Computed values

Task: estimate the r2SCAN result for the (010) facet of orthorhombic Al$_6$CuRu$_3$ (Amm2) (8.7 Å film).
Answer: surface energy 1.71 J m-2

Q: What does r2SCAN give for the (010) facet of orthorhombic Mo$_8$W$_3$Nb (Cmmm) (14.1 Å film)?
A: The near-Fermi-level density of states (DOS, window half-width ≈ 0.2 eV) is 0.687 states/eV per atom.

Q: What does rev-vdW-DF2 give for tetragonal GaZrSe (P4/nmm)?
A: The near-Fermi-level density of states (DOS, window half-width ≈ 0.2 eV) is 0.511 states/eV per atom.

As measured, bulk SnMgN2 (alloy, Fm-3m) has a band gap of 2.3 eV.
Task: estimate the PBEsol result for the (100) facet of orthorhombic SnMgN$_2$ (11.8 Å film).
Answer: computed E$_{gap}$ 0.30 eV

Task: estimate the r2SCAN+rVV10 result for the $\mathrm{Fe_{V}}$ defect in monoclinic V$_2$HfO$_6$ (C2/m) (1 in 6) (remark: doubtful).
Answer: computed maximum gap around the Fermi energy 0.984 eV

Task: estimate the PET-OMat-S (machine-learned potential) result for the $\mathrm{Sn_{Be}}$ defect in B3 BeSe (1 in 16).
Answer: energy of substitution 3.21 eV

Task: estimate the r2SCAN result for trigonal ZnCd$_5$S$_2$Te$_4$ (P3m1).
Answer: computed maximum gap around the Fermi energy 0.622 eV and computed occupied-unoccupied gap 0.622 eV

Task: estimate the PBEsol result for the (001) facet of wolframite-type MoNiO$_4$ (4.9 Å film) (remark: not the ground state).
Answer: maximum local spin moment 1.463 Bohr magnetons